Calculated properties

PBEsol gives SrZnO2 (P3121) an elastic constant C13 of 73.89 GPa, an elastic constant C33 of 131.9 GPa, an elastic constant C44 of 32.52 GPa, a Poisson's ratio (Hill average) of 0.362, a longitudinal speed of sound in a polycrystal of 5.251 km/s and a transverse speed of sound in a polycrystal of 2.439 km/s.

PBEsol gives ordered MgS0.5Se0.5 (P3m1) an energy relative to the R-3m structure of 53.27 meV/atom.

PBEsol predicts that V5Ni (P2/m) (remark: doubtful: it relaxed to a cell whose proportions differ from the given one's by over 8%; without LO-TO splitting) has a top optical phonon of 305 cm-1.

LAK gives In3GaP4 (R3m) a theoretical band gap of 1.34 eV. Measurements on In0.75Ga0.25P (P63mc) find a band gap of 1.6 eV (nanostructure, 10 K, photoluminescence assigned to band-to-band emission).

r2SCAN predicts that KIBr2 (R-3m) has a hole mass (harmonic mean over directions) of 1.307 m_e.

r2SCAN+SOC gives ordered HgGa0.5Al0.5 (C2/m) a theoretical band gap of 0.00 eV.

PET-OMat-S (machine-learned potential) predicts that TiAlSb (P4/nmm) has a lowest optical phonon at the zone centre (negative if imaginary) of 85.16 cm⁻¹.

HSE06 predicts that SnSiGe3O9 (C2) has a theoretical band gap of 4.61 eV.